Calculations on B2 VRu [Pm-3m] with DFT-PBEsol yield a mean atomic volume of 13 Å3/atom. In the lab, it shows a volume of 13.37 Å³/atom (diffraction).
With DFT-HSE06, we obtain for ordered Mo1.5W0.5O3 [R3] a mean atomic volume of 10 Å3/atom.
With PET-OMat-S (machine-learned potential), we obtain for Cs2AgScCl6 [Fm-3m] a mean atomic volume of 30 Å3/atom.
Calculations on Li2RuBr6 [R-3] with rVV10 yield a mean atomic volume of 25 Å3/atom.
With r²SCAN+SOC, we obtain for SrYSi [I4/mmm] a mean atomic volume of 30 Å3/atom.
Calculations on Cs2PdF6 [P-3m1] (at 10 GPa) with DFT-PBEsol yield a lowest ω_opt(Γ) (< 0 if imaginary) of 91.13 cm⁻¹, an average ε∞ of 3.276, a direction-averaged n(0) of 1.810 and a birefringence n∥ − n⊥ relative to the optic axis of -0.018.
Calculations on GeSi2 [I41/amd] (+2.4% biaxial strain in the (001) plane) with GFN1-xTB (tight binding) yield a mean atomic volume of 23 Å3/atom.
With DFT-PBEsol, we obtain for Ge3As4 [Fd-3m] (remark: without LO-TO splitting) a highest-frequency Γ mode without LO–TO splitting of 221 cm⁻¹.
Calculations on cubic perovskite CsYbCl3 [Pm-3m] (+0.8% uniaxial strain along [110]) with DFT-r2SCAN (remark: without LO-TO splitting) yield a highest-frequency Γ mode without LO–TO splitting of 237 cm⁻¹.
Calculations on W5Ag [Cmmm] (+2% biaxial strain in the (001) plane) with DFT-PBEsol (remark: without LO-TO splitting) yield a highest-frequency Γ mode without LO–TO splitting of 202 cm⁻¹.
Calculations on infinite-layer CaCuO2 (-1.5% uniaxial strain along [110]) with PET-MAD-S 1.6 (machine-learned potential) yield a strain energy Es of 2.814 meV atom⁻¹ and a uniaxial normal stress (compression negative) of -5.161 GPa.
With MS2, we obtain for Hf2GaSi3 [R-3m] a density of states N(E) averaged over approximately EF ± 0.2 eV of 0.482 states/eV per atom.
Calculations on Ta2Ge [I4/mmm] (on the lattice of Ta2Sn) with SOGGA yield a density of states N(E) averaged over approximately EF ± 0.2 eV of 0.486 states/eV per atom and a ⟨vF⟩ of 5.141 10⁵ m/s.
Calculations on Mg2Cu3P [R-3m] (on the lattice of Mg2Cu3As) with HISS yield a theoretical electronic band gap of 0.0 eV.
Calculations on NbCdGa2 [P4/mmm] with DFT-r2SCAN yield a formation energy from the elements of -0.1 eV/atom.
With OFR2, we obtain for B3As2Sb [Imm2] a theoretical electronic band gap of 0.9 eV.
With vdW-DF3-opt2, we obtain for SrMg2La [P4/mmm] (remark: without LO-TO splitting) a highest-frequency Γ mode without LO–TO splitting of 183 cm⁻¹.
Calculations on Mg4O3S [I-42m] (at 12 GPa) with vdW-DF3-opt1 yield a theoretical direct band gap of 3.896 eV.
With rVV10, we obtain for WPtS2Se2 [C2/m] (remark: doubtful: it relaxed to a cell whose proportions differ from the given one's by over 8%) a density of states N(E) averaged over approximately EF ± 0.4 eV of 0.442 states/eV per atom and a highest Γ-point phonon frequency of the simulation cell of 328.5 cm⁻¹.
Calculations on BiO2 [C2/c] (+3% uniaxial strain along [001]) with r²SCAN+D4 yield a total (electronic + ionic) dielectric constant of 26.
With DFT-HSE06, we obtain for FeIr3 [Fmmm] (remark: doubtful) a mean atomic volume of 14 Å3/atom.
With vdW-DF-cx, we obtain for ordered CsPbBr1.5Cl1.5 [Cm] an orientationally averaged effective hole mass (harmonic average) of 0.872 m_e.
With DFT-r2SCAN, we obtain for Pb3SSe2 [P-3m1] a theoretical direct band gap of 0.677 eV.
Calculations on NiPtCl6 [R-3] with BLYP yield a formation energy from the elements of -0.5 eV/atom.